1. GaSF (Pnnm): LDA theoretical smallest direct gap 2.965 eV
2. Mg2Cd3S4Se (Imm2), (100) surface, 8.2 Å film: HSE03 theoretical smallest direct gap 2.884 eV
3. K$_{2}$Pt(1 1 1) (Fm$\bar{3}$m), 8.6 Å thick film: HSE06 theoretical smallest direct gap 2.147 eV
4. Fr$_{2}$NiCl$_{6}$(1 1 0) (Fm$\bar{3}$m), 10.9 Å thick film: EV93 theoretical smallest direct gap 0.852 eV
5. Ga4N3As (Cm), (010) surface, 8.4 Å film: r2SCAN theoretical smallest direct gap 0.877 eV
6. Cs$_{2}$GeI$_{4}$(1 0 0) (I4/mmm), 11.6 Å thick film: LDA theoretical smallest direct gap 1.109 eV
7. wurtzite BP (P63mc), (10-10) surface, 11.0 Å film: HSE06@PBE theoretical smallest direct gap 2.338 eV; vs lab value: BP (F-43m): smallest direct gap 4.25 eV (film, photo- and electroreflectance)
8. SrSbO$_{2}$Cl (P2$_{1}$/m): PBEsol theoretical smallest direct gap 3.673 eV
9. Sr$_{2}$AsCl(11$\bar{2}$0) (R$\bar{3}$m), 8.9 Å thick film: r2SCAN theoretical smallest direct gap 1.340 eV
10. InAl$_{2}$As$_{3}$(1 1 0) (Cmc2$_{1}$), 12.3 Å thick film: WC theoretical smallest direct gap 1.533 eV
11. Rb$_{2}$NaIrCl$_{6}$(11$\bar{2}$0) (P$\bar{3}$m1), 7.0 Å thick film: HSE06 theoretical smallest direct gap 3.815 eV
12. Mg$_{2}$Cd$_{2}$STe$_{3}$(0 1 0) (Cm), 6.7 Å thick film: PBEsol theoretical smallest direct gap 1.951 eV
13. ScIn$_{2}$N$_{3}$(0 1 0) (Immm), 11.6 Å thick film: r2SCAN+rVV10+SOC theoretical smallest direct gap 1.043 eV
14. TiMo$_{2}$S$_{3}$Se$_{3}$ (Cm): HSE06+D3 theoretical smallest direct gap 0.843 eV
15. MgZrN$_{2}$(1 0 1) (I4$_{1}$/amd), 8.0 Å thick film: HSE06 theoretical smallest direct gap 2.707 eV
16. Al$_{5}$NP$_{3}$As(0 1 0) (Imm2), 7.5 Å thick film: HSE06 theoretical smallest direct gap 1.796 eV
17. KSnH (P2$_{1}$/m): GW (G₀W₀@r2SCAN) theoretical smallest direct gap 1.237 eV
18. Cd$_{3}$Zn$_{2}$S$_{2}$Se$_{3}$ (R3m): HSEsol theoretical smallest direct gap 1.464 eV, m$_{h}$* (harmonic average over directions) 0.366 m0
19. FrNa$_{2}$SbS$_{4}$(1 0 0) (I$\bar{4}$2m), 11.0 Å thick film: r2SCAN+rVV10 theoretical smallest direct gap 2.642 eV
20. KLaS2 (R-3m), (11-20) surface, 12.7 Å film: r2SCAN+D3(BJ) theoretical smallest direct gap 2.697 eV
21. Ba4SbTe2Cl (I4/mmm), (100) surface, 3.4 Å film: HSE06 theoretical smallest direct gap 1.371 eV
22. PtBiSe (P213), (001) surface, 6.4 Å film: HISS theoretical smallest direct gap 0.871 eV
23. In$_{2}$ZrI$_{6}$ (R$\bar{3}$), nanosheet, 1-layer: r2SCAN theoretical smallest direct gap 1.609 eV
24. Cs$_{2}$TiF$_{4}$Cl$_{2}$ (C2/m): HISS+SOC theoretical smallest direct gap 5.676 eV